DFT results

formula & symmetry & system & measured & method & remark & result \\
\hline
MnNb3Ta2 & R-3m, #166 & - & - & r²SCAN & without LO-TO splitting & highest-frequency Γ mode without LO–TO splitting 360 cm⁻¹ \\
Br6Cs2MgSr & Fm-3m, #225 & - & - & MACE-MPA-0 (machine-learned potential) & without LO-TO splitting & highest-frequency Γ mode without LO–TO splitting 193 cm⁻¹ \\
AuCuLaMg & R3m, #160 & - & - & PET-MAD-S 1.6 (machine-learned potential) & - & V/N 22.2 Å^3/atom \\
CdPb3S2Se2 & R3m, #160 & - & - & PET-OMAD-S (machine-learned potential) & without LO-TO splitting & highest-frequency Γ mode without LO–TO splitting 219 cm⁻¹ \\
C5Si7 & P31m, #157 & - & - & r²SCAN & - & B0 189 GPa \\
TiIrP & F-43m & at 2 GPa & - & vdW-DF-cx & - & V/N 15.8 Å^3/atom \\
cubic Laves phase Cr2Zr & - & - & volume = 15.65 Å³/atom (diffraction) & HSE06 & - & V/N 14.7 Å^3/atom \\
NbPt2 & Immm & +3% uniaxial strain along [010] & unstrained NbPt2 (Immm): volume = 15.60 Å³/atom (diffraction) & rMS-RPBEl & - & V/N 15.7 Å^3/atom \\
Bi2Ca2O7 & C2/m, #12 & - & - & PBEsol & - & Debye temperature ΘD from the average sound velocity 259.5 K \\
ordered Al0.25In0.75P0.75As0.25 & Pm, #6 & - & - & PBEsol & without LO-TO splitting & highest-frequency Γ mode without LO–TO splitting 400 cm⁻¹ \\
AlCOY & R-3m, #166 & - & - & r²SCAN & - & ΔHf -1.89 eV atom⁻¹ \\
Ag7Sn & Fm-3m, #225 & under biaxial strain of +1.5% in the (111) plane, other dimensions fixed & - & PBEsol & - & computed band gap Eg 0.00 eV \\
BrCsHRb & R3m, #160 & - & - & r²SCAN & - & V/N 37.5 Å^3/atom \\
F6SrZr & P312, #149 & - & - & r²SCAN & - & frequency of the lowest Γ-point optical mode (negative values denote imaginary frequencies) 54.03 cm⁻¹; one-third of the trace of the high-frequency dielectric tensor 2.006; mean long-wavelength refractive index 1.416; optical anisotropy Δn (ne − no) 0.027 \\
AlAuLa & C2/m, #12 & - & - & MACE-MPA-0 (machine-learned potential) & - & ΔHf -0.65 eV atom⁻¹ \\
V2TiSiC4 & P3m1 & +2.25% uniaxial strain along [0001] & - & WC & - & density of states within about 0.2 eV of the Fermi energy 0.555 states/eV per atom; E_strain 4.098 meV per atom; uniaxial stress (tension positive) 5.312 GPa \\